ordered AlSe₀.₅S₀.₅ (#156), ε_biax = -0.8% in the (0001) plane
functional: HSE06
computed lowest direct band-gap energy E_dir: 3.184 eV

ordered Sn₀.₁Si₀.₄Ge₀.₅ (#44), ε_biax = -2% in the (001) plane
functional: PBEsol
average volume per atom: 21.9 Å3/atom

NiO (P63/mmc)
functional: PBE
remark: doubtful
average volume per atom: 10.8 Å3/atom
expt.: NiO (Fm-3m): volume 9.11 Å³/atom (diffraction)

Bi₃Tl₅ (#140), uniaxially strained by -0.75% along [100]
functional: LDA
electronic DOS in a window of about ±0.4 eV centered on the Fermi energy: 0.518 states/eV per atom
E_strain: 0.113 meV atom⁻¹
axial stress under uniaxial loading (tensile positive): -0.148 GPa

SnTiS₄ (#10)
functional: SCAN
electronic DOS in a window of about ±0.2 eV centered on the Fermi energy: 0.112 states/eV per atom

ordered CsCl₀.₅Br₀.₅ (#166)
functional: PBE
computed energy gap: 4.34 eV

Ga₂InLuO₆ (#146), ε_biax = +0.8% in the (0001) plane
functional: PET-MAD-S 1.6 (machine-learned potential)
average volume per atom: 11.4 Å3/atom

4H-SiC
functional: GFN1-xTB (tight binding)
computed lowest direct band-gap energy E_dir: 3.118 eV
expt.: SiC (cubic, F-43m): smallest direct gap 6.0 eV (300 K)

ordered AlTa₀.₅Nb₀.₅O₄ (#12)
functional: MS2
remark: doubtful: it includes the strain energy of another functional's geometry
formation energy from the elements: -2.93 eV/atom

chalcopyrite BeSiN₂, uniaxially strained by -0.8% along [001]
functional: PBEsol
lowest Γ-point phonon frequency excluding acoustic modes (imaginary reported as negative): 435.4 cm-1
direction-averaged optical dielectric constant: 4.610
isotropically averaged refractive index n(λ → ∞): 2.147
ne − no: 0.006

CoBaOSe (#63), ε_biax = -1.2% in the (001) plane
functional: PBEsol
electronic DOS in a window of about ±0.2 eV centered on the Fermi energy: 0.619 states/eV per atom
degree of spin polarisation around EF: -50.70 %
maximum spin magnetic moment on a single atom: 2.201 Bohr magnetons
E_strain: 3.079 meV atom⁻¹
average of the two in-plane principal stresses (tension taken as positive): -2.003 GPa

HgHfCO (P3m1)
functional: mBJ
computed lowest direct band-gap energy E_dir: 2.978 eV

Mg2Zn2Si4P3N5 (P1)
functional: PBE
unit cell dimension a: 5.359 angstrom
unit cell dimension b: 5.997 angstrom
c: 6.901 angstrom
density: 3.405 g cm⁻³
mean nearest-neighbour (NN) spacing: 1.945 angstrom
shortest P nearest-neighbour distance: 2.220 angstrom

wurtzite CdSe (#186)
functional: PBE+D3(BJ)
remark: without LO-TO splitting
ω_max(Γ): 186 cm-1

Al₃Ga₂InSb₆ (#6)
functional: MACE-MPA-0 (machine-learned potential)
formation energy from the elements: -0.15 eV/atom

Hf2Pt2Se3S5, sheet, +3% biaxial strain in its plane
functional: PBE
VBM depth below vacuum: 5.90 eV

AlB2-type ScB₂, uniaxially strained by -0.5% along [11̄00]
functional: PBE
lowest Γ-point phonon frequency excluding acoustic modes (imaginary reported as negative): 414.2 cm-1

ordered Hf₀.₂₅Zr₀.₇₅O₂ (#47)
functional: optB88-vdW
computed lowest direct band-gap energy E_dir: 3.271 eV

NbLaSr₂O₆ (#123)
functional: MACE-MPA-0 (machine-learned potential)
lowest Γ-point phonon frequency excluding acoustic modes (imaginary reported as negative): -299.6 cm-1

Nb₄TaHfN₆ (#156)
functional: PET-OMat-S (machine-learned potential)
bulk modulus B0: 264 GPa

ordered In₀.₂₅Al₀.₇₅N (#156), uniaxially strained by -3.6% along [0001]
functional: HSE06@PBE
computed energy gap: 2.89 eV

ordered AlAs₀.₇₅Sb₀.₂₅ (#160)
functional: GW (G0W0 from PBE)
computed lowest direct band-gap energy E_dir: 1.543 eV

Zn₅CdS₃Se₃ (#8), (100) plane strained biaxially by +3%, remaining dimensions unchanged
functional: Stillinger-Weber (force field)
E_strain: 22.95 meV atom⁻¹
average of the two in-plane principal stresses (tension taken as positive): 5.234 GPa

Li4CuCoO4 (P2/m), +1% biaxial strain in the (001) plane, other dimensions held
functional: RPBE
maximum spin magnetic moment on a single atom: 1.077 Bohr magnetons

InCuBr3 (P21/c)
functional: PBE
remark: doubtful: it includes the strain energy of another functional's geometry
formation energy from the elements: -0.52 eV/atom

PbSe (#63)
functional: rev-vdW-DF2
effective mass of electrons: 0.12 m_0
expt.: PbSe (Fm-3m): electron mass 0.07 m_e (300 K)

TiN (#187)
functional: PBEsol
net magnetization: 0.22 μB/atom

FeYGe₃ (#65)
functional: PBE
unit cell dimension a: 4.170 angstrom
unit cell dimension b: 21.55 angstrom
c: 4.139 angstrom

zinc-blende Si₀.₅Sn₀.₅
functional: PBE
remark: without LO-TO splitting
ω_max(Γ): 334 cm-1

IrPdRuSi₆ (#156)
functional: r²SCAN
electronic DOS in a window of about ±0.2 eV centered on the Fermi energy: 0.324 states/eV per atom

Mn3NiN (P4/mmm)
functional: PBEsol
formation energy from the elements: -0.14 eV/atom

Co₄Ir₂NbW (#38)
functional: PBEsol
average volume per atom: 12.5 Å3/atom